Computed values

With PBEsol, we obtain for RuNi2AlC (P4/mmm) a C33 of 542.9 GPa, a C44 of 85.73 GPa, a Hill-averaged Poisson ratio of 0.313, a longitudinal wave speed c_L in a polycrystal of 7.024 km s⁻¹, a transverse elastic wave velocity in the polycrystal of 3.667 km s⁻¹ and a Θ_D (elastic) of 547.4 K.
Calculations on Cu3Au-type Mn₃Ge (+0.8% biaxial strain in the (111) plane) with r2SCAN yield an average volume per atom of 13.7 Å³ per atom.
Calculations on C₂₀H₁₇N₃O₃ (No. 1) (at 0.5 GPa) with HSE06+D3(BJ) yield a calculated minimum direct energy gap of 4.254 eV.
As measured, unstrained PbO (P4/nmm) has a smallest direct gap of 2.84 eV (300 K, optical absorption). Calculations on β-PbO (Pbcm) (+2% uniaxial strain along [010]) with HSE06 yield a calculated minimum direct energy gap of 3.281 eV and a median photon energy hν for optical transitions of 6.192 eV.